DFT results

When Ba2Co2O5 [I41/amd] is calculated with DFT-r2SCAN, the energy of the lowest non-altermagnetic order relative to the lowest altermagnetic order is -24.5 meV per magnetic atom. When AlCr2TiN4 [R-3m] is calculated with DFT-r2SCAN (remark: the magnetic order is undecided), the largest atomic magnetic moment is 2.31 μ_B and the lowest energy among non-FM spin configurations, referenced to FM is -1 meV per magnetic atom. When rhombohedral Al₃CoO₆ [No. 148] is calculated with DFT-r2SCAN, the ρ_calc is 4.60 g/cc, the energy relative to the most stable decomposition products is 26 meV/atom and the cohesion energy is 6.04 eV per atom. When Bi2IrSe5 [C2/m] is calculated with r2SCAN+rVV10, the computed band gap is 0.59 eV. We ran MS2 on tetragonal HfNbS [No. 129] and found that its ρ_calc is 9.41 g/cc and its total density of states (TDOS) at EF is 0.47 per eV per atom. When Fe3Bi [P63/mmc] is calculated with DFT-r2SCAN, the shear modulus μ is 32 GPa and the Young's modulus is 84 GPa. We ran DFT-r2SCAN on a (101̄1)-oriented surface of hexagonal AsCrHf [No. 189] and found that its E_surf is 1.74 J m-2. When orthorhombic CaFeMoO₄ [No. 26] is calculated with r2SCAN+U, the bulk modulus K is 173 GPa. When CaLaNi4Pt6 [P6/mmm] is calculated with DFT-r2SCAN, the formation energy per atom is -0.61 eV per atom. When trigonal CaCo₃Cu₅ [No. 156] is calculated with DFT-r2SCAN, the formation energy per atom is -0.04 eV per atom. Experiment gives Bi2Se3 (R-3m) a volume of 28.38 Å³/atom (diffraction). We ran r2SCAN+D4 on monoclinic dibismuth triselenide [No. 12] and found that its average volume per atom is 31.2 Å³/atom. We ran DFT-HSE06 on orthorhombic AgFNNaO₃ [No. 19] and found that its computed direct band gap is 4.12 eV.